Computed values

| crystal | space group | system | experimental value | theory | remark | result |
|---|---|---|---|---|---|---|
| Mn2WAl | #225 | - | - | r2SCAN | - | cell volume per atom 14.3 Å3/atom |
| RuIrO5 | P4/nmm | - | - | r2SCAN+rVV10 | - | computed Eg 0.00 eV |
| Mn2ZnGaGe2 | #99 | - | - | r2SCAN | - | bulk elastic modulus 73 GPa |
| Ru2Pd3Sb5 | Pnma | - | - | r2SCAN+rVV10 | - | cell volume per atom 19.3 Å3/atom |
| K3BSe3 | #11 | - | - | HSE06 | - | computed minimum direct band gap 3.21 eV; computed electronic band gap Eg with SOC included 3.08 eV |
| KNaTiF6 | #194 | - | - | r2SCAN | - | net magnetization 0.00 Bohr magnetons per atom |
| AlHfBO5 | #2 | - | - | the learned potential PET-MAD, at its own relaxed structure and not DFT's | - | volume V after geometry optimisation with a machine-learned force field 9.67 Å3/atom; MLIP formation energy (MLIP-relaxed structures) -3.223 eV/atom; formation energy with respect to competing phases, with relaxations and energies from the same ML interatomic potential 62 meV per atom |
| Mg5VO6 | C2/m | start: HSE06 | - | spin-polarised G0W0@HSE06 (with PBEsol+U's spin-orbit coupling added) | - | SOC-corrected G₀W₀ bandgap (HSE06 starting point) 4.42 eV; conduction band edge spin splitting (HSE06+G0W0 with SOC) 0.00 eV; separation between the CBM and the lowest empty d state in spin-orbit-corrected one-shot GW starting from HSE06 1.82 eV |
| beta-zinc molybdate | - | - | ZnMoO4 (P-1): volume 14.27 Å³/atom (diffraction) | r2SCAN | - | cell volume per atom 10.9 Å3/atom |
| Ti3W2B4C3 | P-6m2 | (20-23) surface | - | r2SCAN | - | specific surface energy 3.41 J m⁻² |
| MgCu2-type lanthanum dialuminide | - | - | - | the RPA on the volume (on r2SCAN's orbitals) | - | RPA atomic volume 22.75 Å3/atom |
| Ta2Ir5Si | #189 | - | - | r2SCAN | - | cell volume per atom 14.9 Å3/atom |
| Fe2Pd3CuAl6 | #71 | double counting: fixed, bands: pbesol, kelvin: 600 | - | PBEsol+DMFT at 600 K with a fixed double counting | - | proportion of states on the magnetic ions at the poorer edge of the DMFT band gap, defined as 0 if the gap is absent or set by a broad band 0.00 % |
| CrTiO4 | #65 | - | - | r2SCAN+U | - | net magnetization 0.33 Bohr magnetons per atom |
| Ba2Ge2Bi | #26 | - | - | r2SCAN | - | computed minimum direct band gap 0.45 eV |
| MgVBe2 | #10 | - | - | r2SCAN | - | net magnetization 0.00 Bohr magnetons per atom |
| MnGeTe3 | C2/m | - | - | r2SCAN | - | net magnetization 0.80 Bohr magnetons per atom |
| CuAl3O5 | #11 | - | - | r2SCAN | - | cell volume per atom 9.5 Å3/atom |
| FrPtTlSb2 | Cmcm | - | - | r2SCAN | - | ρ 7.64 g/cm³; signed distance to the hull of all other phases (positive above) 58 meV per atom |
| Ca2ZrS4 | #55 | - | - | HSE06 | - | computed Eg 2.12 eV |
| NaLi2Ni(CO3)(PO4) | #4 | - | - | a test of r2SCAN+U's magnetic order (no splitting calculated) | not an altermagnet | HSE06 mean altermagnetic band splitting 0.000 eV |
| TiTaMn4 | P63mc | - | - | PBEsol | - | cell volume per atom 12.4 Å3/atom |
| MgNiZrO5 | #9 | treated as non-magnetic | - | r2SCAN+U | - | E_form -2.37 eV/atom |
| Mg2Al2C2S | #166 | - | - | the RPA on formation and cohesion (on r2SCAN's orbitals) | - | energy of formation from the elements within the RPA -0.65 eV/atom; cohesive energy E_coh from ACFDT-RPA 4.38 eV/atom |
| YCoC | #131 | - | - | r2SCAN | - | net magnetization 0.00 Bohr magnetons per atom |
| Nb2Fe3Ru | P63/mmc | - | - | r2SCAN | - | shear modulus 69 GPa; E 184 GPa |
| ScRhB | #51 | - | - | r2SCAN | - | cell volume per atom 12.9 Å3/atom |
| ZrO2 (zirconia) | #11 | - | ZrO2 (P21/c): volume 11.70 Å³/atom (diffraction) | r2SCAN | - | cell volume per atom 11.8 Å3/atom |
| zinc-blende scandium phosphide | - | - | - | r2SCAN+rVV10 | - | net magnetization 0.00 Bohr magnetons per atom |
| ScNiAs | #216 | - | - | r2SCAN+rVV10 | - | bulk elastic modulus 131 GPa |
| FeScSe3 | #2 | - | - | r2SCAN+rVV10 | - | ρ 4.68 g/cm³; signed distance to the hull of all other phases (positive above) 35 meV per atom; cohesion energy 4.59 eV/atom |
| AlWO4 | #11 | - | - | r2SCAN+U | - | E_form -2.52 eV/atom |